Computed values

compound; symmetry; expt.; theory; remark; result
LaAu2Ge2; I4/mmm, no. 139; -; AM05; -; "longitudinal elastic wave velocity 3.75 km s⁻¹; transverse sound velocity 1.91 km s⁻¹; Debye temp. 231 K"
zinc-blende GaN; -; highest zone-centre phonon 552 cm⁻¹; PET-MAD, harmonic, on a structure that the potential relaxed and DFT didn't; without LO-TO splitting; highest phonon wavenumber at q = 0 (without LO–TO splitting) 550 cm⁻¹